Computed values

At the SevenNet-l3i5 (machine-learned potential) level, BaAl2Ti2O8 (P-3) shows an E_f of -3.08 eV per atom.

At the DFT (PBEsol) level, Ba6 O15 Pd5 (R32, no. 155) shows a lowest optical phonon frequency at Γ (imaginary shown as negative) of -239.7 cm^-1.

At the WC level, LaCdIn5 (P4/mmm) shows a calculated band gap E_g of 0.00 eV.

At the HSE06+D3(BJ) level, C₂H₂N₆O₄ (P2₁/c, no. 14) (at 1.5 GPa) shows a V/N of 10.3 Å3/atom. In the lab, C2H2N6O4 (P21/c) at ambient pressure shows a volume of 11.47 Å³/atom (293 K, diffraction).

According to PBEsol+U, CuHgScTe3 (Cm) (remark: doubtful) has a direction-averaged hole mass m_h (harmonic mean) of 0.363 m0.

At the r2SCAN meta-GGA level, K1 O6 Sc1 Ti2 (P4/mmm, no. 123) (at 6 GPa) shows a V/N of 11.0 Å3/atom.

At the DD-r²SCANH level, Sr2LaTaO6 (R-3) shows an E_onset (α = 10 μm⁻¹) of 6.687 eV, a R at 589 nm of 10.06 %, an optical constant n at 589 nm of 1.929, an extinction coefficient at 589 nm of 0.000, an optical constant n at 193 nm of 2.522 and an extinction coefficient at 193 nm of 0.020.

At the BEEF-vdW level, Cl1 F1 H8 N2 (F4̄3m, no. 216) (at 5 GPa) shows a direction-averaged hole mass m_h (harmonic mean) of 1.900 m0.